Task: estimate the r²SCAN result for LiAs3O8 (C2/m).
Answer: calculated smallest direct gap 1.983 eV

Task: estimate the HSE result for Mg3Cd3S4Se2 (P3m1) (+1.5% (0001) biaxial strain).
Answer: calculated smallest direct gap 2.396 eV, hole conductivity effective mass (directional harmonic mean) 0.535 m0, E_strained − E_unstrained 3.009 meV/atom and mean in-plane stress (negative in compression) 1.351 GPa

Q: What does LDA give for C7H6ClN3O4S2 (P1) (+1.5% (001) biaxial strain)?
A: The calculated smallest direct gap is 3.417 eV.

Task: estimate the HSE result for Rb2Ga2As2O (C2/m) (same cell size and shape as Rb2In2As2O).
Answer: calculated smallest direct gap 1.114 eV and median of the optical transition energies 4.502 eV

Task: estimate the r²SCAN result for CsNa2VO4 (I-42m).
Answer: calculated smallest direct gap 4.125 eV

Q: What does r²SCAN+D3(BJ) give for Hf3Ti2S5Se5 (Cm) (-1% (010) biaxial strain)?
A: The calculated smallest direct gap is 0.242 eV.

Task: estimate the GW (G0W0 from r²SCAN) result for C10H6Cl2N2S2 (P-1) (under 2 GPa).
Answer: calculated smallest direct gap 4.104 eV

Task: estimate the rVV10 result for Sn6H18F2N2Pd (C2/m) (under 3 GPa).
Answer: calculated smallest direct gap 1.760 eV

Q: What does HISS give for Cd5Hg3Se6Te2 (R3m) (+0.75% uniaxial strain parallel to [1-100])?
A: The calculated smallest direct gap is 0.520 eV, the E_strained − E_unstrained is 0.283 meV/atom and the applied uniaxial stress (σ > 0 for tension) is 0.395 GPa.

Q: What does DSH give for Zn4SeTe2S (Cm) (+0.8% uniaxial strain parallel to [001])?
A: The calculated smallest direct gap is 2.092 eV.

Task: estimate the HSE12s result for ScGaAl2N4 (C2/m).
Answer: calculated smallest direct gap 3.530 eV

Task: estimate the HSE result for Ba2BiSbO6 (Cm).
Answer: calculated smallest direct gap 1.624 eV and median of the optical transition energies 7.150 eV

Q: What does PBEsol+D3(BJ) give for Bi2Se3 (bismuth selenide) (P-421c)?
A: The calculated smallest direct gap is 0.732 eV.
In the lab, Bi2Se3 (tetradymite, R-3m) shows a band gap of 0.27 eV (298 K).

Q: What does PBEsol+D3 give for Ga2TeS (R3m) (-1% uniaxial strain along [1-100])?
A: The calculated smallest direct gap is 0.449 eV.

Task: estimate the TASK result for ZrTiO4 (zirconium titanate) (P-421m) (uniaxial strain ∥ [001]: +2%, transverse dimensions constant).
Answer: calculated smallest direct gap 3.190 eV
Experiment gives unstrained ZrTiO4 (alloy, Pbcn) a band gap of 3.65 eV (diffuse reflectance at room temperature).

Task: estimate the HSE result for Cd2SnSe3S (Cm) (uniaxial strain ∥ [001]: +3.6%, transverse dimensions constant).
Answer: calculated smallest direct gap 2.131 eV, hole conductivity effective mass (directional harmonic mean) 0.751 m0, E_strained − E_unstrained 4.962 meV/atom and applied uniaxial stress (σ > 0 for tension) 1.734 GPa